First-principles data

Crystal & Space group & Case & experiment & Method & Remark & Result \\
\hline
elpasolite Cs2KCuF6 & - & - & - & HSE12 & - & largest atomic spin magnetic moment 1.352 Bohr magnetons \\
orthorhombic CsCu2VS4 & #40 & - & - & LDA & doubtful: it includes the strain energy of another functional's geometry & heat of formation -0.93 eV atom⁻¹ \\
Cs2InBiCl6 & Fm-3m & - & - & LDA & - & calculated bandgap 1.29 eV \\
rhombohedral Ba2BiSbO6 & #148 & +2% biaxial strain in the (0001) plane, other dimensions held & - & r2SCAN & - & calculated minimum vertical band gap 3.142 eV \\
TiNiAl2 & Cmcm & - & - & HSE06 & - & calculated bandgap 0.00 eV \\
monoclinic ZrHf2S2Se4 & #5 & - & - & HSE06 & doubtful: it includes the strain energy of another functional's geometry & heat of formation -1.60 eV atom⁻¹ \\
tetragonal iron platinum & #129 & - & FePt (P4/mmm): net moment = 1.7 μB/atom & LDA+SOC & - & total magnetic moment per atom 1.44 μB/atom \\
rhombohedral Ag5In & #155 & - & - & HSE06 & - & lowest zone-center optical phonon frequency (negative if imaginary) 67.06 1/cm \\